First-principles data

Crystal; Space group; Case; Functional; Remark; Result; experiment
HgMg2Te5Zn2; Cm; -; HSE06@PBE; -; "theoretical largest energy gap near the Fermi level 1.207 eV; theoretical energy gap between occupied and unoccupied states 1.207 eV"; -
GaIn2N5Sc2; Cm; V_N (q = 0) (site 2 of 5), cell size N_atoms = 30; GGA-PBE; -; "theoretical largest energy gap near the Fermi level 1.158 eV; theoretical energy gap between occupied and unoccupied states 0.000 eV"; -
HfO8TiZr2; Pm; Li_i (q = 0), cell size N_atoms = 24; GGA-PBE; -; "theoretical largest energy gap near the Fermi level 3.260 eV; theoretical energy gap between occupied and unoccupied states 0.106 eV"; -
C6Si5Sn; P3m1; V_Si (q = 0) (site 1 of 5), cell size N_atoms = 36; HSE06; doubtful: the moment doesn't fit the electron count, so bands are partly filled on this k-mesh; "theoretical largest energy gap near the Fermi level 0.346 eV; theoretical energy gap between occupied and unoccupied states 0.000 eV; total spin moment ms of the cell 1.111 μ_B; largest on-site spin moment 0.371 μ_B"; -
AlN2Sc; P3m1; Se_N (site 2 of 6), sublattice concentration 1/18; HSE06; -; "theoretical largest energy gap near the Fermi level 3.478 eV; theoretical energy gap between occupied and unoccupied states 0.234 eV; total spin moment ms of the cell 1 μ_B; largest on-site spin moment 0.141 μ_B"; -
AgBaGeLiSe4; I-4; Se_Ge (q = 0), cell size N_atoms = 32; LDA; -; "theoretical largest energy gap near the Fermi level 0.839 eV; theoretical energy gap between occupied and unoccupied states 0.839 eV"; -
CFKO3Sr; P-6m2; P_O, sublattice concentration 1/18; HSE06@PBE; -; "theoretical largest energy gap near the Fermi level 2.215 eV; theoretical energy gap between occupied and unoccupied states 1.877 eV; total spin moment ms of the cell 1 μ_B; largest on-site spin moment 0.291 μ_B"; undoped CFKO3Sr (P-6m2): optical gap = 6.36 eV (single crystal, UV transmission cut-off wavelength)
HfZrO4; C2/m; -; LDA; -; "theoretical largest energy gap near the Fermi level 3.969 eV; theoretical energy gap between occupied and unoccupied states 3.969 eV"; -
Au3Sb4Y3; I-43d; Hg_Au, 16.7% Hg doping; optB88-vdW; -; "theoretical largest energy gap near the Fermi level 0.495 eV; theoretical energy gap between occupied and unoccupied states 0.000 eV"; -
SiSe2; P21/c; Cl substituting for Se (site 1 of 4), 6.25% Cl; PBE+D3; -; "theoretical largest energy gap near the Fermi level 0.802 eV; theoretical energy gap between occupied and unoccupied states 0.802 eV"; undoped SiSe2 (phase not stated): band gap = 2.4 eV
HgS3Se3Zn5; P3m1; Al_Zn (site 5 of 5), 6.67% Al doping; GGA-PBE; -; "theoretical largest energy gap near the Fermi level 0.540 eV; theoretical energy gap between occupied and unoccupied states 0.000 eV"; -
GeSi; Cm; Ga_Si (site 2 of 4), sublattice concentration 1/16; GFN1-xTB (tight binding); -; "theoretical largest energy gap near the Fermi level 0.264 eV; theoretical energy gap between occupied and unoccupied states 0.000 eV"; Si0.5Ge0.5 (alloy, amorphous): optical gap = 1.45 eV (film, hydrogenated a-Si,Ge:H, about 50 at.% Ge, glow discharge, Tauc plot)